Crystal	Space group	Case	Functional	Remark	Result	observed
Hf3Ge2	P4/mbm	-	LDA	-	calculated E_gap 0.00 eV	band gap = 0 eV (metallic, no gap)
rhombohedral ordered Al0.75In0.25Sb0.75As0.25	R3m, #160	-	revPBE+D3(BJ)	doubtful: it includes the strain energy of another functional's geometry	heat of formation -0.06 eV/atom	-
trigonal WTi7N8 (tungsten titanium nitride)	P-3m1, #164	neutral missing titanium atom (site 1 of 3), 32-atom cell, from the pure elements	GGA-PBEsol	-	defect formation enthalpy ΔHf 3.60 eV	-
orthorhombic ZrSi3O8	Fmm2, #42	-	GGA-PBE	-	heat of formation -2.90 eV/atom	-
monoclinic In3Ga3As5P	Cm, #8	-	GGA-PBE	-	calculated E_gap 0.00 eV	-
SrHfP2	R-3m	Y substituting for Sr, 1 in 7	GGA-PBEsol	-	ΔE_sub -0.97 eV	-
ordered Sn0.5Ge0.5Se0.25S1.75	-	2D form	GGA-PBEsol	-	mixing energy relative to isostructural SnGeSe4 and SnGeS4 sheets 0.830 meV/atom	-
trigonal Ni2Au2In3Sn3 intermetallic	P3m1, #156	-	MACE-MPA-0 (machine-learned potential)	-	C44 28.02 GPa; Poisson's ratio (Voigt–Reuss–Hill average) 0.345	-
monoclinic HfZr2SnS8 (hafnium zirconium tin sulfide)	Cm, #8	2D form, 1 layer	LDA	-	ionization potential 6.58 eV	-
cubic ordered Cd0.5Zn0.5In2O4	F-43m, #216	-	LDA	-	calculated max. energy gap near EF 1.159 eV; calculated energy gap between occupied and unoccupied states 1.159 eV	-
MgZnO2	R3m	-	GGA-PBE	-	a-axis lattice constant 3.268 Å; c-axis lattice parameter 31.91 Å	-
Ga4TeSSe2	P3m1	I substituting for S, 1 in 4	r²SCAN+D3(BJ)-ATM	doubtful: it includes the strain energy of another functional's geometry	ΔE_sub 1.59 eV	-
rhombohedral MnFeO3 (manganese iron oxide)	R3c, #161	-	r²SCAN	not the ground state	net magnetization 1.70 μB per atom	-
K2HgO2	I4/mmm	(100) surface, 7.8 Å film	GLLB-SC	-	calculated E_gap 4.47 eV	-
In2TeSe	-	sheet	MACE-MPA-0+D3(BJ) (machine-learned potential)	-	heat of formation -0.31 eV/atom	-
hexagonal FeCo2 intermetallic	P-6m2, #187	(11-20) slab, 7.3 Å film	r²SCAN	-	workfunction 4.25 eV	-